Computed values

crystal & space group & case & functional & remark & result & measured \\
\hline
scandium bismuth iron oxide (ScBiFe$_{2}$O$_{6}$) & R3 & - & GGA-PBE & - & largest spin moment on one atom 3.720 μB & - \\
Cu$_{4}$Mn intermetallic & R$\bar{3}$m & at 4.5 GPa & GGA-PBE & - & net moment 0.5 μB per atom & - \\
titanium zirconium molybdenum silicide (Ti$_{2}$ZrMoSi$_{4}$) & Pm & - & GGA-PBEsol & - & density of states within about 0.2 eV of the Fermi level 0.566 states/eV per atom & - \\
strontium aluminum bismuth oxide (Sr$_{2}$AlBiO$_{6}$) & Fm$\bar{3}$m & at 9 GPa & r2SCAN+D3(BJ) & doubtful & hole mass (harmonic mean over directions) 0.962 m_e & - \\
WSSe & P-6m2 & - & GFN1-xTB (tight binding) & - & computed band gap 1.3 eV & WSSe (P3m1): optical gap = 1.89 eV (film, 1 layer, 4 K, reflectance contrast and photoluminescence) \\
zirconium niobium oxide (ZrNbO$_{4}$) & P$\bar{4}$m2 & - & GGA-PBEsol & doubtful: it includes the strain energy of another functional's geometry & energy of formation -2.9 eV per atom & - \\
V$_{3}$Mn$_{3}$Sn$_{2}$ intermetallic & Pm & at 2.5 GPa & DFT-LDA & doubtful & net moment 0.5 μB per atom & - \\
sodium silver sulfide (NaAgS) & I4/mmm & - & r2SCAN meta-GGA & - & mean electron mass 0.47 electron masses & - \\
ruthenium zirconium nitride (Ru$_{3}$ZrN$_{4}$) & C2/m & - & TPSS & - & computed band gap 0.0 eV & - \\
Sn$_{4}$Ge$_{4}$Te$_{9}$S$_{3}$ & P1 & uniaxial ε_[100] = -4.5%, ε$_{⊥}$ = 0 & rVV10 & doubtful: the gap is so narrow that the bands may be inverted & mean electron mass 0.19 electron masses & - \\
CdZnS2 & R3m & - & PET-OMAD-S (machine-learned potential) & without LO-TO splitting & top optical phonon 322 cm⁻¹ & - \\
HfTi2TaSi8 & Pm & - & GGA-PBEsol & - & volume 15 Å³ per atom & - \\